Formula & Symmetry & System & Method & Remark & Result & observed \\
\hline
ordered Na0.5Li0.5C & Imm2 & - & GGA-PBE & - & average volume per atom 15.4 Å^3/atom & - \\
Cu2InGaO4 & P-3m1 & - & GGA-PBE & - & average volume per atom 13.0 Å^3/atom & - \\
ordered SnS1.5Se0.5 & Cm & ε_biax = +2.4% in the (100) plane & PBE+D3(BJ) & - & unit-cell parameter a 23.94 Å; cell parameter along the b axis 3.801 Å; c 6.574 Å; mass density 4.764 g/cc; mean NN distance 2.630 Å; min. Sn–1NN distance 2.597 Å & - \\
La4O4SSe & P2/m & ε_biax = +3.6% in the (001) plane & GGA-PBE & - & CBM effective mass 1.07 m_0 & - \\
B2NAs & R3m & - & SCAN & doubtful: it includes the strain energy of another functional's geometry & ΔHf 0.05 eV per atom & - \\
Pb2Zn2SSe3 & Pm & - & GGA-PBE & doubtful & average volume per atom 25.6 Å^3/atom & - \\
AlSb & Pa-3 & - & GGA-PBEsol & - & mass density 4.676 g/cc; mean NN distance 2.645 Å; unit-cell parameter a 7.504 Å; shortest Al–X distance (X any atom) 2.645 Å & AlSb (cubic, F-43m): density 4.26 g/cm³ (298 K) \\
ZrTa2Si6 & C222 & -2.4% biaxial strain in the (010) plane & GGA-PBEsol & - & D(E) averaged from about 0.2 eV below to about 0.2 eV above EF 0.209 states/eV per atom & - \\
ordered Sc0.6Al0.4N & R-3m & ε_biax = -1.5% in the (0001) plane & GGA-PBEsol & - & unit-cell parameter a 3.013 Å; c 37.32 Å; mass density 4.396 g/cc; mean NN distance 2.118 Å; min. Sc–1NN distance 2.182 Å; longest center-to-vertex distance in the Sc coordination polyhedron 2.184 Å & - \\
C & Fd-3m & -2% uniaxial strain along [001] & non-SCC DFTB (tight binding) & without LO-TO splitting & maximum zone-center phonon frequency (no LO-TO splitting) 1409 cm⁻¹ & unstrained C (diamond, Fd-3m): highest zone-centre phonon 1332.3 cm⁻¹ (triply degenerate, only first-order mode, Raman) \\
PtNiGe2 & Pmc21 & uniaxially strained by +2.4% along [010] & PBE+SOC & - & calculated band-gap energy 0.00 eV & - \\
SnGe3Si2N8 & Pm & - & GGA-PBE & - & average volume per atom 12.6 Å^3/atom & - \\
ordered Sn0.5Si0.5O2 & Cmmm & ε_biax = +0.8% in the (001) plane & GGA-PBE & - & softest optical mode frequency at q = 0 (negative if unstable) 145.5 cm⁻¹ & - \\
ordered HfS1.5Te0.5 & P3m1 & at the lattice parameters of Mo2S3Te & rVV10 & - & D(E) averaged from about 0.2 eV below to about 0.2 eV above EF 0.667 states/eV per atom & - \\
PtPd & Fd-3m & - & r²SCAN & - & average volume per atom 15.1 Å^3/atom & - \\
Sc12MnCoTe4 & P-62m & at 6 GPa & AM05 & - & D(E) averaged from about 0.4 eV below to about 0.4 eV above EF 0.960 states/eV per atom & - \\
half-Heusler ScNiSb & F-43m & - & DFT-LDA & without LO-TO splitting & maximum zone-center phonon frequency (no LO-TO splitting) 256 cm⁻¹ & - \\
TiVSe2Te2 & - & two-dimensional structure & PW91 & - & magnetic moment per atom 0.22 μB/atom & - \\
In2GaAlN4 & P1 & P1 ordering, 67% unlike pairs & GFN1-xTB (tight binding) & - & energy relative to the Cm ordering -0.641 meV atom⁻¹ & - \\
beta-pyrochlore RbOs2O6 & - & - & DFT-LDA & doubtful: it includes the strain energy of another functional's geometry & ΔHf -1.55 eV per atom & - \\
Bi7Sb & R3m & +2% uniaxial strain along [0001] & BLYP & doubtful: it relaxed to a cell whose proportions differ from the given one's by over 8% & strain energy per atom 0.439 meV atom⁻¹; σ (uniaxial, tension positive) 0.154 GPa & - \\
ordered Si0.5Ge2.5N4 & I-4 & - & GGA-PBE & doubtful & mh* (harmonic average over directions) 1.492 m_0 & - \\
W2Mo2S5Te3 & Cm & -0.75% biaxial strain in the (010) plane & PBE+D3(BJ) & doubtful & CBM effective mass 0.60 m_0 & - \\
ordered Ga0.5Al0.5P & R3m & ε_biax = +1.5% in the (0001) plane & GGA-PBEsol & - & average volume per atom 20.7 Å^3/atom & - \\
PtCu & C2/m & C2/m ordering & GGA-PBEsol & - & ΔHf -0.11 eV per atom & - \\
Hf2GaAl & Cmmm & - & r²SCAN & doubtful: it includes the strain energy of another functional's geometry & ΔHf -0.41 eV per atom & - \\
ordered CdSe0.5Te0.5 & P3m1 & - & B3LYP & - & calculated band-gap energy 1.30 eV & - \\
RbCa4AsO3 & P-6m2 & -1.6% uniaxial strain along [0001] & GGA-PBE & - & strain energy per atom 1.030 meV atom⁻¹; σ (uniaxial, tension positive) -0.730 GPa & - \\
InGaO3 & R-3 & uniaxially strained by -3% along [11-20] & PET-OMat-S (machine-learned potential) & - & average volume per atom 11.5 Å^3/atom & unstrained InGaO3 (P63/mmc): volume 11.42 Å³/atom (diffraction) \\
SiC & Amm2 & - & HSE06@PBE & - & calculated band-gap energy 1.11 eV & SiC (α (wurtzite), P63mc): band gap 3.3 eV (indirect) \\
Cd5HgS6 & P3m1 & +1.12% shear, axes [0001] and [11-20] & DFT-LDA & - & CBM effective mass 0.07 m_0 & - \\
La2ScAlO6 & R-3 & uniaxially strained by -0.5% along [1-100] & GGA-PBEsol & - & mh* (harmonic average over directions) 1.415 m_0; strain energy per atom -1.175 meV atom⁻¹; σ (uniaxial, tension positive) -0.061 GPa & - \\